First-principles data

r2SCAN+D3(BJ) predicts that orthorhombic CuAsS2 (Pnma, No. 62) (same cell size and shape as CuSbS2) (remark: doubtful: the gap is so narrow that the bands may be crossed or inverted) has a calculated smallest direct gap of 0.106 eV.
BEEF-vdW gives trigonal Mo3TiS6Te2 (P3m1, No. 156) an electronic DOS in a window of about ±0.4 eV centered on the Fermi energy of 0.286 states/eV per atom.
MACE-MPA-0 (machine-learned potential) predicts that monoclinic Ti4PAsBiSb (P2/m, No. 10) (remark: without LO-TO splitting) has a highest-frequency Γ mode without LO–TO splitting of 393 cm^-1.
HSE06 gives orthorhombic manganese diboride (MnB2) (Cmmm, No. 65) (remark: not the ground state; doubtful: it relaxed to a cell whose proportions differ from the given one's by over 8%) a mean atomic volume of 9.0 Å³ per atom. Experiment gives MnB2 (P6/mmm) a volume of 7.92 Å³/atom (diffraction).
r2SCAN predicts that cubic Fe3Ge (Pm-3n, No. 223) has an E_form of -0.07 eV/atom.
HSE06 gives monoclinic Cd2Cs2SPo2 (C2/m, No. 12) (+2% uniaxial strain parallel to [001]) a length of lattice vector a of 15.05 Å, a unit cell dimension b of 4.767 Å, a cell length c of 9.390 Å, a theoretical density of 5.494 g/cm3, an average nearest-neighbor distance ⟨dNN⟩ of 2.907 Å and a shortest bond length from Cs to its first coordination sphere of 3.452 Å.
HSE06 gives tetragonal La3Si2N3O4 (I-4m2, No. 119) a calculated smallest direct gap of 3.005 eV and a mh* (harmonic average over directions) of 1.018 m_e.
r2SCAN gives hexagonal MnCd2Se3 (P6_3mc, No. 186) (same cell size and shape as Cd2MnS3) a net magnetization of 0.83 μB/atom.
vdW-DF3-opt2 predicts that rhombohedral Ge3Si4C7 (R3m, No. 160) has a calculated smallest direct gap of 3.276 eV.
HSE06+D3(BJ) gives orthorhombic CN2OS2 (P2_12_12_1, No. 19) a calculated smallest direct gap of 3.647 eV, a G_VRH of 4.98 GPa, a polycrystalline Young's modulus (Hill) of 12.79 GPa and a ν (Hill average) of 0.283.
GAM predicts that triclinic Sn2PbZnP3Sb (P1, No. 1) ((100) biaxial strain, ε = -0.5%) (remark: without LO-TO splitting) has a highest-frequency Γ mode without LO–TO splitting of 319 cm^-1.
LDA predicts that tetragonal CoRuSrAs2 (I-4m2, No. 119) has an electronic DOS in a window of about ±0.2 eV centered on the Fermi energy of 0.431 states/eV per atom.
PET-OMat-S (machine-learned potential) gives TaSi5C6 (P3m1) (remark: without LO-TO splitting) a highest-frequency Γ mode without LO–TO splitting of 868 cm^-1.
AM05 predicts that monoclinic Al2La2Se3S (Pm, No. 6) has an E_form of -1.33 eV/atom.
BLYP gives tetragonal RhLaGe (P4/nmm, No. 129) a mean atomic volume of 23.4 Å³ per atom.
PBEsol predicts that trigonal AlGaInAs3 (P3m1, No. 156) has a mean atomic volume of 24.5 Å³ per atom.
optB88-vdW gives YZnPO (R-3m) a calculated smallest direct gap of 1.344 eV.
PBEsol+U gives rhombohedral ScGdO2 (R-3m, No. 166) (at a pressure of 12 GPa) a net magnetization of 1.75 μB/atom.
r2SCAN+D3(BJ)-ATM gives Ba4SeS2Te (Pmmm) (+1.5% uniaxial strain along [001]) a low-frequency dielectric constant of 15.8.
HISS+SOC predicts that trigonal PbSrSO6 (P312, No. 149) has a mean atomic volume of 13.1 Å³ per atom.
PET-OMAD-S (machine-learned potential) gives hexagonal NaCsSe (P-6m2, No. 187) a min. optical phonon freq. at Γ (imag. as negative) of 51.99 cm^-1, an average lattice thermal conductivity at 300 K of 0.793 W/m-K, a lattice thermal conductivity perpendicular to the c axis at 300 K of 0.808 W/m-K, a lattice contribution to the c-axis thermal conductivity at 300 K of 0.763 W/m-K and a lattice thermal conductivity (κxx + κyy + κzz)/3 at 300 K with one isotope per element of 0.797 W/m-K.
HSE06 predicts that orthorhombic GaLiSeS (I2_12_12_1, No. 24) ((001) biaxial strain, ε = -0.75%) has a min. optical phonon freq. at Γ (imag. as negative) of 90.97 cm^-1.
MACE-MPA-0 (machine-learned potential) gives Cs2PbI4 (C2/m) a bulk modulus B0 of 12 GPa.
HSE06 predicts that FePtNi2 (P4/mmm) has a S-wave velocity of the polycrystalline material of 2.345 km s⁻¹ and a Debye temperature ΘD from the average sound velocity of 334.8 K.